DFT results

In experiments on KNi2Se2 (I4/mmm), a = 3.91, c = 13.414 Å (tetragonal ThCr2Si2-type, powder, diffraction). KNi₂Se₂ (potassium nickel selenide) (space group I4/mmm) was studied in GGA-PBEsol, where its lattice parameter along the a axis equals 3.880 Å and its lattice parameter c equals 12.78 Å.